Computed values

zinc-blende AlAs (F-43m), -1% biaxial strain in the (111) plane | GW (G0W0@PBEsol) | calculated E$_g$^dir: 2.969 eV [experiment: unstrained AlAs (zincblende, F-43m): smallest direct gap 3.03 eV (300 K, excitonic gap, photoluminescence)]
ordered Ga$_{0.75}$Al$_{0.25}$N (P3m1) | GW (G0W0@PBE) | calculated E$_g$^dir: 3.605 eV [experiment: Ga0.75Al0.25N (alloy, P63mc): band gap 3.95 eV (film, 106 nm, 300 K, spectroscopic ellipsometry)]